Computed values

crystal & space group & system & experiment & method & remark & result \\
\hline
lead(II) metasilicate & Pm$\bar{3}$m, cubic & - & - & B3PW91 & without LO-TO splitting & highest zone-center phonon frequency 564 cm-1 \\
Ti & P6/mmm & - & Ti (P63/mmc): volume = 17.64 Å³/atom (diffraction) & r2SCAN-L & - & volume 17.0 Å³/atom \\
TeO3 & R-3c & +1.6% uniaxial strain along [0001] & - & evGW@r2SCAN & - & theoretical smallest direct gap 3.882 eV \\
Ag$_2$BInS$_4$ & I$\bar{4}$, tetragonal & +3% biaxial strain in the (001) plane & - & r2SCAN meta-GGA & - & static dielectric constant 10.6 \\
Fe$_3$PbSb$_2$ & P$\bar{6}$m2, hexagonal & - & - & r2SCAN meta-GGA & - & formation energy 0.19 eV/atom \\
Pd$_2$ZnZr$_3$ & P4mm, tetragonal & - & - & DFT (PBEsol) & - & bulk modulus 136 GPa \\
Bi$_2$OS$_2$ & P4/nmm, tetragonal & - & - & r2SCAN meta-GGA & doubtful: it includes the strain energy of another functional's geometry & formation energy -0.76 eV/atom \\
RbSbSr & P4/nmm, tetragonal & - & - & DFT (PBEsol) & - & volume 44.4 Å³/atom \\